Calculated properties

## In4NP2As in #25
HSE03 results
calculated band gap: 0.0 eV

## BiAsO4 in I41/a
mTASK results
calculated band gap: 4.4 eV

## Zn3S2Se in #119, -0.5% biaxial strain in the (100) plane
r²SCAN0 results
calculated band gap: 4.0 eV

## CdRbClBr2 in #11, +0.75% biaxial strain in the (001) plane
DFT-LDA results
calculated band gap: 2.7 eV

## InHgPSe in #160
HSE06 hybrid DFT results
calculated band gap: 0.6 eV

## TaSi2C3 in #156, +1% uniaxial strain along [0001]
HSE06 hybrid DFT results
calculated band gap: 0.0 eV

## AuHf2B2 in #65
HISS results
calculated band gap: 0.0 eV

## RhCoZr2 in #123
HSE06 hybrid DFT results
calculated band gap: 0.0 eV

## Zr4CB3 in #10
DFT-LDA results
calculated band gap: 0.0 eV

## VIr3Al2 in P4/mmm
HSE06 hybrid DFT results
calculated band gap: 0.0 eV

## Pt4ScY3Sb4 in #215
PBEsol0 results
calculated band gap: 1.6 eV

## NiLaON in #47
DFT (PBEsol) results
calculated band gap: 0.0 eV

## GaFe3 in #71, +2% uniaxial strain along [010], other dimensions held
HSE06 hybrid DFT results
calculated band gap: 0.0 eV

## InScTe2 in #194
HSE03 results
calculated band gap: 0.0 eV

## Si2GeSn in P3m1, at 1.5 GPa
r2SCAN meta-GGA results
calculated band gap: 0.0 eV

## La6LuScO2 in Fm-3m, +0.5% biaxial strain in the (001) plane
DFT (PBEsol) results
calculated band gap: 0.0 eV

## zinc-blende InP in F-43m, +2.4% shear strain between [110] and [001]
PBE0-1/3 results
calculated band gap: 2.4 eV
lab value: unstrained InP (F-43m): band gap 1.41 eV

## Ti2Se in #194, on the lattice of Hf2Se
HISS results
calculated band gap: 0.0 eV

## BiKTeSe in #160
DD-r²SCANH results
calculated band gap: 2.0 eV

## Al2In3PSb4 in #160
GAM results
calculated band gap: 0.0 eV

## wurtzite ZnS
SCAN0 results
calculated band gap: 4.4 eV
lab value: band gap 3.91 eV (2H, 2 K, gap at Gamma)

## PdTa in #123
DFT (PBEsol) results
calculated band gap: 0.0 eV

## Be2LiNaP2 in #164
DFT (PBEsol) results
calculated band gap: 1.4 eV

## Mg3HgTe4 in #38, -1% uniaxial strain along [001]
r2SCAN meta-GGA results
calculated band gap: 1.3 eV

## Nb8Ni3Ru in C2/m
SG4 results
calculated band gap: 0.0 eV

## Cd2SSe in #122
evGW0@PBEsol results
calculated band gap: 1.5 eV

## Mo3N in P-6m2
HISS results
calculated band gap: 0.0 eV

## VGaO2 in R-3m
HSE06 hybrid DFT results
remark: doubtful: a missing or small moment may come from starting with too little spin, or none
calculated band gap: 0.0 eV

## RbK3Na2P2 in P3m1, on the lattice of RbK3Na2As2
LC-ωPBE results
calculated band gap: 5.0 eV

## GaAl4P3Se3 in #25
RS-DDH results
calculated band gap: 2.0 eV

## rhombohedral LaAlO3 in R-3c
HSE06 hybrid DFT results
calculated band gap: 5.3 eV
lab value: band gap 5.6 eV (single crystal, optical measurement)

## ScYNa2SeS3 in #6
HSE06 hybrid DFT results
calculated band gap: 2.8 eV